We ran PET-OMat-S (machine-learned potential) on Al₆As₅Sb (Cm, monoclinic) and found that its compression modulus is 65 GPa.

When γ-AlHO₂ (Cmc2₁, orthorhombic) (+1.6% biaxial strain in (010), no Poisson relaxation) is calculated with LDA, the E_strained − E_unstrained is 5.533 meV atom⁻¹ and the average in-plane normal stress (+ tensile, − compressive) is 7.033 GPa.

We ran PBEsol on Ga₃InO₆ (Cm, monoclinic) ((001) in-plane biaxial strain of +4.5%) and found that its calculated Eg is 0.93 eV. In the lab, (In0.25Ga0.75)2O3 (alloy) shows a band gap of 4.55 eV (film).

We ran PBE on Fe₄In₂LaNi₅ (P4/mbm, tetragonal) and found that its net magnetization is 0.99 μB per atom.

When SnSe2 (Ibam) (+0.5% uniaxial strain along [100]) is calculated with LDA, the V/N is 29.0 Å3/atom. Measurements on unstrained SnSe2 (P-3m1) find a volume of 25.64 Å³/atom (diffraction).

We ran PBE on AuF₆SnTl (P3m1, trigonal) and found that its lowest zone-center optical phonon frequency (negative if imaginary) is -88.57 cm⁻¹, its average electronic part of the relative permittivity is 3.277 and its isotropically averaged refractive index n(λ → ∞) is 1.810.

We ran r²SCAN on Hg₄Ni (Im3̄m, cubic) (P = 3 GPa) (remark: without LO-TO splitting) and found that its maximum zone-center phonon frequency (no LO-TO splitting) is 230 cm⁻¹.

When GeN₂Zn (P3m1, trigonal) is calculated with PBEsol, the heat of formation is -0.11 eV atom⁻¹.